Simulation summary

## Al3In3Ga2P6As2 (space group P1, #1)
DFT (r2SCAN) results
average electron effective mass: 0.20 m_e

## Al2PAs (space group P3m1, #156), neutral arsenic monovacancy, 36-atom cell, from the pure elements
DFT (PBEsol) results
defect formation enthalpy ΔH_f: 3.6 eV

## BaB6 (space group Pm-3m, #221), strontium substituting for barium, 1 in 4
MACE-MPA-0 (machine-learned potential) results
energy of substitution: -0.2 eV

## In8AlGaP6As4 (space group P1, #1)
DFT (PBE) results
E_form: -0.3 eV per atom

## AlOCl (space group Pmmn, #59), sheet, 3 layers
HSE06@PBE results
theoretical direct band gap: 7.588 eV

## InGaP2 (100) (space group Pmn2_1, #31), 4.0 Å film
DFT (PBEsol) results
ionization potential (IP): 5.5 eV

## PbFCl-type BaFCl
DFT (PBE) results
V/N: 24 Å3/atom
measured: volume = 23.25 Å³/atom (diffraction)

## rhombohedral GeSe, sheet, 3 layers
rev-vdW-DF2 results
nearest-neighbor distance averaged over all atoms: 2.585 Å
out-of-plane distance between the outermost atoms: 9.320 Å
average spacing between adjacent layers: 3.957 Å